Calculations on C12H12N2O2 (P-1) (under 3 GPa pressure) with HSE06+D3 yield a calculated Eg of 1.85 eV. With HSE03, we obtain for SnSe2 (R-3m) (uniaxial [11-20] strain of +2%) a calculated Eg of 0.86 eV. When unstrained SnSe2 (1T layered hexagonal (trigonal), P-3m1) is measured, the band gap is 1.0 eV (optical absorption). With PBEsol0+SOC, we obtain for LuAsO3 (R3m) a calculated Eg of 6.24 eV. With DFT (PBEsol), we obtain for Co3PtNi2 (I41/amd) (+1.2% equibiaxial strain in (001)) a calculated Eg of 0.00 eV. With DFT (PBEsol), we obtain for RuPdNi2B2 (Fmm2) (-2.4% equibiaxial strain in (010)) a calculated Eg of 0.00 eV. Calculations on Cd2MgZn3S6 (Pm) with DFT (PBEsol) yield a calculated Eg of 1.61 eV. With r²SCAN+D3(BJ), we obtain for C10H10AuN2S8 (P-1) a calculated Eg of 0.29 eV. With PBEsol+DMFT, we obtain for CoPtAl2 (P21) (uniaxial [100] strain of +0.75%) a calculated Eg of 0.00 eV. With HSEsol, we obtain for Pb2Sn2HgS5 (Cm) (+1% biaxial strain in the (001) plane) a calculated Eg of 0.89 eV. With DFT-LDA, we obtain for PtSi (P63/mmc) (lattice fixed to that of PtGe) a calculated Eg of 0.00 eV. Experimentally, unstrained PtSi (phase not stated) has a band gap of 0 eV (metallic, no gap). With DD-PBE0, we obtain for MgSnSb2O8 (C2/m) a calculated Eg of 3.16 eV. Calculations on Ca3SnF2 (Cmcm) (at 2 GPa) with SG4 yield a calculated Eg of 1.02 eV. With HSE06 hybrid DFT, we obtain for Ga6AlN3P4 (R3m) a calculated Eg of 0.00 eV. With HSE06 hybrid DFT, we obtain for PdCu3Au3In5 (P3m1) a calculated Eg of 0.00 eV. With rev-vdW-DF2, we obtain for Sn3O4 (P21/c) (uniaxial [001] strain of +1.5%, laterally clamped) a calculated Eg of 2.05 eV. Experimentally, Sn3O4 (P21/c) has a band gap of 2.46 eV (powder, nanostructure, UV-vis diffuse reflectance). With HSE06 hybrid DFT, we obtain for CoBiS3 (C2/m) a calculated Eg of 1.11 eV.